1T-TiTe2 by r²SCAN+D4 => worst-axis ρλ product 72.7 10⁻¹⁶ Ω m², mean in-plane plasma energy ħω_p 2.96 eV
hexagonal SrZrN2 in P63/mmc by r²SCAN+rVV10 => static k value 77.8
monoclinic TbBiNb2O8 in C2 by DFT (r2SCAN) => V/N 12.8 A^3/atom
Sr(OH)F in Pmn21 by r²SCAN, of the electrons alone, at long wavelengths => index of refraction 1.514, birefringence Δn 0.025
monoclinic NdTiNbO6 in P21/c by DFT (r2SCAN) => ε∞ 5.39, lowest optical phonon frequency at Γ 46 cm⁻¹, max. Gamma-point phonon frequency (incl. LO/TO splitting) 859 cm⁻¹, average frequency of the IR-active modes 115 cm⁻¹
hexagonal RbGe3NbO9 in P-6c2 by hybrid DFT (HSE06) => calculated energy gap 5.17 eV
triclinic Na2Ca(CO3)2 in P1 by DFT (r2SCAN) => V/N 12.0 A^3/atom; vs lab value: Na2Ca(CO3)2 (Pbca): volume 12.20 Å³/atom (296 K, diffraction)
rhombohedral SrMg4Sb2Te2 in R-3m by DFT (r2SCAN) => electron density-of-states effective mass 1.79 mₑ, electron effective mass along the lightest direction (r2SCAN) 0.29 mₑ, r2SCAN electron effective mass along the heaviest direction 1.11 mₑ, vertical energy gap from the conduction band edge to the next band up 0.32 eV, DOS effective mass md* for holes 2.38 mₑ, smallest principal effective mass of holes 0.76 mₑ
rhombohedral Ag2YBiS4 in R-3m, temperature: 300, doping: 20 by a relaxation time of 10 fs in r²SCAN with spin-orbit coupling => maximum n-type power factor at 300 K (τ = 10 fs) 2.9 μW/(cm K²), peak thermoelectric power factor (PF) for holes at 300 K with a constant relaxation time of 10 fs 53.4 μW/(cm K²)
orthorhombic NaPdSb in Cmcm by DFT (PBEsol) => resistivity of a square wire of width 8 nm at 300 K 121.1 μΩ·cm
tetragonal MgTi2Rh2Sn2 in I-42d by DFT (r2SCAN) => V/N 17.6 A^3/atom
tetragonal RbMgAs in P4/nmm by DFT (r2SCAN) => theoretical density 3.57 g/cm^3, decomposition energy (negative if stable) -116 meV per atom, cohesive energy Ec 2.60 eV/atom
antiperovskite Sr3BiN by r²SCAN+rVV10 => theoretical density 5.74 g/cm^3, cohesive energy Ec 3.75 eV/atom
rhombohedral ordered Na2.5Li0.5Bi in R-3m by r²SCAN+rVV10 => theoretical density 4.28 g/cm^3, decomposition energy (negative if stable) 62 meV per atom, cohesive energy Ec 2.01 eV/atom
cubic NaLaS2 in Fd-3m by r²SCAN, at 300 K with vibrations => equilibrium volume at 300 K (r2SCAN + phonons) 26.29 A^3/atom
orthorhombic TlInBr2 in Pmma by optB86b-vdW => theoretical density 6.10 g/cm^3, decomposition energy (negative if stable) 7 meV per atom